crystal & space group & theory & remark & result & experiment \\
\hline
Ge1 Nb1 W1 & P6̄2m & PBEsol & - & lowest ω_opt(Γ) (< 0 if imaginary) 92.53 cm⁻¹; phonon-limited basal-plane resistivity at room temperature 108.8 micro-ohm cm; ρc (phonon-limited, 300 K) 49.95 micro-ohm cm; EPC constant λ 0.427; electron mean free path λ (300 K) 3.777 nm & - \\
F5 K1 Zr1 & Immm & PBEsol & - & volume per atom 20.2 Å³ per atom & F5 K1 Zr1 (P-1): volume = 13.64 Å³/atom (293 K, diffraction) \\
Sc2InY3N6 & P-3m1 & GAM & - & computed band gap Eg 0.47 eV & - \\
Ge1 Pb1 S2 Sn4 Te4 & Cm & N12 & - & computed band gap Eg 0.44 eV & - \\
Ni5 V1 & F4̄3m & HSE06 & without LO-TO splitting & highest Γ-point phonon frequency 482 cm⁻¹ & - \\
perovskite strontium ferrate(IV) & - & r2SCAN & - & total magnetic moment per atom 0.79 μ_B/atom & saturation moment per atom = 0.7 μB (in a saturating field, 4 K, pulsed-field magnetization along [111]) \\
Al1 C2 Mo1 Ti2 & P3m1 & PBEsol & - & density of electronic states g(E) within roughly 0.4 eV on either side of the Fermi level 0.370 states/eV per atom; Voigt–Reuss–Hill shear modulus 140.5 GPa; VRH Young's modulus 337.7 GPa; C11 382.8 GPa; C12 85.89 GPa; C13 110.4 GPa & - \\
Cu2 Ga2 La1 Zr1 & P6̄m2 & r²SCAN+D3(BJ)+SOC & - & density of electronic states g(E) within roughly 0.2 eV on either side of the Fermi level 0.909 states/eV per atom & - \\
Ca1 Pt1 Sr1 Zn1 & F4̄3m & LAK & - & density of electronic states g(E) within roughly 0.2 eV on either side of the Fermi level 0.662 states/eV per atom; ⟨vF⟩ 6.614 10⁵ m/s & - \\
Ag1 Ga1 Mg2 Te4 & I4̄2m & LDA & - & bulk elastic modulus 45 GPa & - \\
Ga1 Hf1 Ta1 & P4/nmm & LDA & - & density of electronic states g(E) within roughly 0.2 eV on either side of the Fermi level 0.724 states/eV per atom & - \\
Ag4 Hf1 Y1 & Cmmm & PBEsol & - & volume per atom 19.1 Å³ per atom & - \\